DFT results

HSE12s gives Co$_{2}$AlSi$_{2}$ (space group P$\bar{3}$m1) ((10$\bar{1}$0) in-plane biaxial strain of -0.75%) a D(E) averaged from about 0.2 eV below to about 0.2 eV above E$_{F}$ of 0.218 states/eV per atom, an energy difference ΔE with respect to the unstrained lattice of 1.934 meV atom⁻¹ and a direction-averaged in-plane stress σ$_{ip}$ (positive for tension) of -3.582 GPa.

rSCAN predicts that HfTaAsP (space group P$\bar{6}$m2) has a D(E) averaged from about 0.2 eV below to about 0.2 eV above E$_{F}$ of 0.400 states/eV per atom.

Experimentally, TaSi2 (P6222) has a plasma energy of 3.45 eV (optical). DFT (r2SCAN) predicts that TaSi$_{2}$ (space group Cmcm) has a D(E) averaged from about 0.2 eV below to about 0.2 eV above E$_{F}$ of 0.367 states/eV per atom, an unscreened plasma energy averaged over polarisation directions of 4.603 eV and a ρ × λ (directional average) of 14.14 10⁻¹⁶ Ω m².

r2SCAN+SOC predicts that Ta$_{2}$W$_{3}$Ti$_{2}$ (space group R$\bar{3}$m) (keeping the Ta$_{2}$W$_{3}$Mo$_{2}$ lattice) has a D(E) averaged from about 0.2 eV below to about 0.2 eV above E$_{F}$ of 1.180 states/eV per atom.

DFT-LDA predicts that LaYSeP (space group R3m) has a D(E) averaged from about 0.2 eV below to about 0.2 eV above E$_{F}$ of 0.329 states/eV per atom and a mean Fermi speed of 7.118 10⁵ m/s.

optB88-vdW predicts that YFe$_{2}$Ga$_{2}$C (space group P4/mmm) has a D(E) averaged from about 0.2 eV below to about 0.2 eV above E$_{F}$ of 0.643 states/eV per atom.

hybrid DFT (HSE06) gives Ta$_{2}$Si (space group I4/mcm) ((110) in-plane biaxial strain of -2.4%) a D(E) averaged from about 0.2 eV below to about 0.2 eV above E$_{F}$ of 0.377 states/eV per atom, an energy difference ΔE with respect to the unstrained lattice of 27.80 meV atom⁻¹ and a direction-averaged in-plane stress σ$_{ip}$ (positive for tension) of -12.22 GPa.

hybrid DFT (HSE06) gives Sr2Au (space group I4/mmm) (remark: doubtful) a D(E) averaged from about 0.2 eV below to about 0.2 eV above E$_{F}$ of 0.714 states/eV per atom.

DFT (r2SCAN) gives TiTaMo$_{2}$ (space group Pmmm) a D(E) averaged from about 0.2 eV below to about 0.2 eV above E$_{F}$ of 1.121 states/eV per atom, a mean Fermi speed of 4.754 10⁵ m/s, an unscreened plasma energy averaged over polarisation directions of 7.425 eV and a ρ × λ (directional average) of 5.180 10⁻¹⁶ Ω m².

DFT-LDA predicts that AuGeSiP$_{3}$ (space group Cm) has a D(E) averaged from about 0.2 eV below to about 0.2 eV above E$_{F}$ of 0.121 states/eV per atom.

DFT-LDA gives NbPd2 (space group Immm) (at 6 GPa) a D(E) averaged from about 0.2 eV below to about 0.2 eV above E$_{F}$ of 0.571 states/eV per atom and a mean Fermi speed of 5.947 10⁵ m/s.

DFT (r2SCAN) predicts that WMoNi2 (space group Pm) has a D(E) averaged from about 0.2 eV below to about 0.2 eV above E$_{F}$ of 0.853 states/eV per atom, an unscreened plasma energy averaged over polarisation directions of 5.452 eV and a ρ × λ (directional average) of 7.784 10⁻¹⁶ Ω m².

BEEF-vdW gives FeIrSi$_{8}$ (space group Cmmm) a D(E) averaged from about 0.2 eV below to about 0.2 eV above E$_{F}$ of 0.301 states/eV per atom.

rSCAN predicts that Mo$_{2}$N (space group R$\bar{3}$m) (under 8 GPa) has a D(E) averaged from about 0.2 eV below to about 0.2 eV above E$_{F}$ of 0.530 states/eV per atom and a mean Fermi speed of 4.184 10⁵ m/s.

HLE17 predicts that BaLaCuO$_{4}$ (space group I4mm) ((001) in-plane biaxial strain of +3%) has a D(E) averaged from about 0.2 eV below to about 0.2 eV above E$_{F}$ of 0.265 states/eV per atom.

MS-B86bl gives V$_{2}$MoIr (space group P4/mmm) a D(E) averaged from about 0.2 eV below to about 0.2 eV above E$_{F}$ of 1.054 states/eV per atom and a mean Fermi speed of 3.163 10⁵ m/s.

HSEsol+SOC gives Mo$_{2}$W$_{3}$C$_{5}$ (space group Amm2) a D(E) averaged from about 0.2 eV below to about 0.2 eV above E$_{F}$ of 0.124 states/eV per atom.

DFT (r2SCAN) predicts that AgSbTe (space group C2/m) has a D(E) averaged from about 0.2 eV below to about 0.2 eV above E$_{F}$ of 0.205 states/eV per atom.

WC gives Hf$_{3}$ZrRh$_{2}$ (space group P4/mmm) (keeping the Hf$_{3}$TaRh$_{2}$ lattice) a D(E) averaged from about 0.2 eV below to about 0.2 eV above E$_{F}$ of 0.771 states/eV per atom.

DFT (r2SCAN) predicts that WC-type ZrTe ((10$\bar{1}$0) in-plane biaxial strain of +1.6%) has a D(E) averaged from about 0.2 eV below to about 0.2 eV above E$_{F}$ of 0.135 states/eV per atom, an energy difference ΔE with respect to the unstrained lattice of 6.582 meV atom⁻¹ and a direction-averaged in-plane stress σ$_{ip}$ (positive for tension) of 2.774 GPa.

LAK gives Mg$_{2}$ScSn (space group P4/mmm) a D(E) averaged from about 0.2 eV below to about 0.2 eV above E$_{F}$ of 0.336 states/eV per atom and a mean Fermi speed of 7.194 10⁵ m/s.

DFT-LDA gives Ca$_{2}$N$_{2}$S (space group C2/c) (uniaxial strain ε = +1.6% along [010]) a D(E) averaged from about 0.2 eV below to about 0.2 eV above E$_{F}$ of 0.530 states/eV per atom, an energy difference ΔE with respect to the unstrained lattice of 1.038 meV atom⁻¹ and a uniaxial stress (tension positive) of 1.118 GPa.

DFT (PBEsol) gives Ti$_{3}$Ge (space group Pm$\bar{3}$n) a D(E) averaged from about 0.2 eV below to about 0.2 eV above E$_{F}$ of 1.481 states/eV per atom, a Hill-averaged shear modulus G$_{H}$ of 59.09 GPa, a VRH-averaged elastic modulus E of 154.7 GPa, an elastic tensor component C$_{11}$ of 235.9 GPa, an elastic tensor component C$_{12}$ of 84.75 GPa and an elastic tensor component C$_{44}$ of 50.07 GPa.

DFT (PBEsol) predicts that CoNiO$_{3}$ (space group R$\bar{3}$) has a D(E) averaged from about 0.2 eV below to about 0.2 eV above E$_{F}$ of 0.428 states/eV per atom, a spin polarization near the Fermi level of 82.21 % and a max. atomic spin moment m$_{s}$ of 0.786 μ_B.

BLYP predicts that V$_{2}$Nb$_{4}$C$_{3}$ (space group P$\bar{3}$m1) (remark: doubtful) has a D(E) averaged from about 0.2 eV below to about 0.2 eV above E$_{F}$ of 0.540 states/eV per atom.

As measured, Ni0.5Pt0.5 (alloy, Fm-3m) has an ordered moment of 0.28 μB (for Ni, magnetic diffuse neutron scattering). AM05 predicts that L10 NiPt (space group P4/mmm) has a D(E) averaged from about 0.2 eV below to about 0.2 eV above E$_{F}$ of 1.588 states/eV per atom, a mean Fermi speed of 3.188 10⁵ m/s, a spin polarization near the Fermi level of -46.59 % and a max. atomic spin moment m$_{s}$ of 0.707 μ_B.

hybrid DFT (HSE06) gives NiGaAs (space group P4/nmm) a D(E) averaged from about 0.2 eV below to about 0.2 eV above E$_{F}$ of 0.308 states/eV per atom.

r2SCAN+SOC gives Ru$_{2}$CoAl$_{4}$ (space group R$\bar{3}$m) (uniaxial strain ε = -2% along [11$\bar{2}$0]) a D(E) averaged from about 0.2 eV below to about 0.2 eV above E$_{F}$ of 0.492 states/eV per atom.

DFT (PBEsol) predicts that La$_{6}$As$_{3}$P (space group Cm) (+1.5% [100] uniaxial strain, lateral dimensions fixed) has a D(E) averaged from about 0.2 eV below to about 0.2 eV above E$_{F}$ of 0.901 states/eV per atom, an energy difference ΔE with respect to the unstrained lattice of 1.280 meV atom⁻¹ and a uniaxial stress (tension positive) of 0.799 GPa.

r2SCAN+D3(BJ) predicts that Nb3Mo2 (space group I4/mmm) has a D(E) averaged from about 0.2 eV below to about 0.2 eV above E$_{F}$ of 0.736 states/eV per atom.

DFT-LDA predicts that W (space group P6/mmm) has a D(E) averaged from about 0.2 eV below to about 0.2 eV above E$_{F}$ of 1.279 states/eV per atom and a mean Fermi speed of 3.784 10⁵ m/s.

DFT (PBEsol) gives HfMoInN (space group P$\bar{3}$m1) a D(E) averaged from about 0.2 eV below to about 0.2 eV above E$_{F}$ of 0.597 states/eV per atom, a Hill-averaged shear modulus G$_{H}$ of 67.39 GPa, a VRH-averaged elastic modulus E of 178.2 GPa, an elastic tensor component C$_{11}$ of 232.9 GPa, an elastic tensor component C$_{12}$ of 143.9 GPa and an elastic tensor component C$_{13}$ of 120.0 GPa.